First-principles data

Formula & Space group & Method & Mean atomic volume [Å3/atom] & measured \\
\hline
B$_3$N$_2$P & #44 & DFT-LDA & 7.5 & - \\
face-centered cubic aluminum & - & SCAN & 16.1 & volume 16.41 Å³/atom (diffraction) \\